Simulation summary

According to r2SCAN, GeSi2 (space group Imm2) (at 1 GPa) (remark: without LO-TO splitting) has a highest-frequency Γ mode without LO–TO splitting of 493 cm⁻¹.
According to MACE-MPA-0 (machine-learned potential), LiAgTa2O6 (lithium silver tantalum oxide) (space group R3, #146) has a G_VRH of 64.76 GPa, a Hill-averaged Young's modulus of 163.0 GPa, a single-crystal elastic constant C11 of 208.6 GPa, a single-crystal elastic constant C12 of 61.05 GPa, a single-crystal elastic constant C13 of 68.88 GPa and a single-crystal elastic constant C33 of 197.0 GPa.
According to PBE, Cu2AlGaSe4 (copper aluminum gallium selenide) (space group P-3m1, #164) (remark: without LO-TO splitting) has a highest-frequency Γ mode without LO–TO splitting of 358 cm⁻¹.
According to GW (G0W0 from PBEsol), wurtzite magnesium telluride (+2.4% uniaxial strain along [0001], other dimensions held) has a calculated band gap E_g of 3.3 eV. Experiment gives unstrained MgTe (β, wurtzite, P63mc) a band gap of 3.49 eV (direct).
According to PBE, the Nb-Mo compound NbMo (space group Pm-3m, #221) (remark: without LO-TO splitting) has a highest-frequency Γ mode without LO–TO splitting of 248 cm⁻¹.
At the PET-OMat-S+D3(BJ) (machine-learned potential) level, tellurium-I shows a V/N of 33 Å³/atom. In the lab, it shows a volume of 34.00 Å³/atom (diffraction).
According to vdW-DF-C09, CuAlGeSe4 (space group I-4, #82) (-1% biaxial strain in the (100) plane) (remark: doubtful) has a conduction-band effective mass of 0.52 m₀.
According to PBEsol, the V-Ga compound VGa3 (space group Pm-3n, #223) (remark: not the ground state; doubtful) has a magnetic moment of 0.6 μB/atom.
According to HSE06@PBE, trimagnesium diphosphide (Mg3P2) (space group Pn-3m, #224) (-1.5% biaxial strain in the (111) plane) has a calculated lowest direct bandgap of 1.804 eV. Experimentally, unstrained Mg3P2 (Ia-3) has a band gap of 1.6 eV (approximate value).
According to HSE06@PBE, a 2D sheet of diarsenic trisulfide (As2S3) (+1% uniaxial strain in its plane, at right angles to a shortest lattice vector) has a VBM depth below vacuum of 6.3 eV.
At the HSE06@PBE level, Cs4SnGeBr12 (space group R-3m, #166) (+1.12% shear strain between [1-100] and [0001]) shows a calculated lowest direct bandgap of 2.017 eV.
At the LAK level, Ga6N3AsP2 (space group P31m, #157) shows a DOS near E_F (about ±0.4 eV) of 0.060 states/eV per atom.
According to rigid-ion Morse (force field), MgZn3O4 (magnesium zinc oxide) (space group Pmm2, #25) (-1% biaxial strain in the (001) plane) has an energy difference ΔE with respect to the unstrained lattice of 0.571 meV per atom and an average in-plane normal stress (+ tensile, − compressive) of -0.804 GPa.
According to PBE+D3(BJ), BiSbSTe2 (space group R3m, #160) (+2% biaxial strain in the (0001) plane) has a lattice parameter a of 4.281 angstrom, a length of lattice vector c of 28.26 angstrom, a density of 6.865 g/cm^3, a nearest-neighbor distance averaged over all atoms of 2.945 angstrom, a smallest first-neighbour distance of bismuth of 3.041 angstrom and a longest center-to-vertex distance in the Bi coordination polyhedron of 3.291 angstrom.
At the HSE06 level, SrCaSn2O6 (strontium calcium tin oxide) (space group I-42m, #121) shows a calculated band gap E_g of 3.3 eV.
According to MACE-MPA-0 (machine-learned potential), CsCl-type AlRu (remark: without LO-TO splitting) has a highest-frequency Γ mode without LO–TO splitting of 287 cm⁻¹.
At the MACE-MPA-0+D3(BJ) (machine-learned potential) level, NaBiZr2O6 (space group P4mm) shows a lowest optical-branch frequency at the BZ center (negative for an imaginary mode) of -39.24 cm⁻¹.
According to PBEsol, B2 AuZn (space group Pm-3m) (-1.2% biaxial strain in the (001) plane) has a DOS near E_F (about ±0.2 eV) of 0.232 states/eV per atom, an average band velocity magnitude at E_F of 15.24 10⁵ m/s and an average in-plane normal stress (+ tensile, − compressive) of -0.970 GPa.
According to r2SCAN, 33R-carborundum (+3% uniaxial strain along [11-20]) has a m_h* (harmonic average over directions) of 0.668 m₀, an energy difference ΔE with respect to the unstrained lattice of 13.58 meV per atom and a uniaxial stress σ (positive in tension) of 13.84 GPa. As measured, unstrained SiC (alpha, wurtzite, P63mc) has a hole mass of 1 m_e (300 K).
At the PET-OMat-S (machine-learned potential) level, the Sc-Ta-Fe-Pt compound ScTaFe3Pt3 (space group P-4m2, #115) shows a G_VRH of 64.67 GPa, a Hill-averaged Young's modulus of 164.1 GPa, a single-crystal elastic constant C11 of 176.9 GPa, a single-crystal elastic constant C12 of 116.8 GPa, a single-crystal elastic constant C13 of 80.66 GPa and a single-crystal elastic constant C33 of 163.3 GPa.
At the PBE+D3(BJ) level, InGaS2 (space group P-6m2) (remark: doubtful) shows a mean high-frequency relative permittivity of 6.812.
According to rev-vdW-DF2, MgPbO2 (magnesium lead oxide) (space group P4mm, #99) has a G_VRH of 15.17 GPa, a Hill-averaged Young's modulus of 39.41 GPa, a single-crystal elastic constant C11 of 113.8 GPa, a single-crystal elastic constant C12 of 86.75 GPa and a single-crystal elastic constant C13 of 13.75 GPa.
According to TASK, WZ indium(III) phosphide has a m_h* (harmonic average over directions) of 0.277 m₀. In experiments on InP (P63mc), the hole mass is 0.25 m_e (nanostructure, in the basal plane, magneto-photoluminescence up to 29 T).
According to PBEsol, lithium gallium ditelluride (LiGaTe2) (space group P4/mmm, #123) has a density of 5.794 g/cm^3, a nearest-neighbor distance averaged over all atoms of 3.110 angstrom, a lattice parameter a of 5.531 angstrom, a length of lattice vector c of 3.110 angstrom and a ⟨d⟩ from the Li site to its 6 NNs of 3.151 angstrom.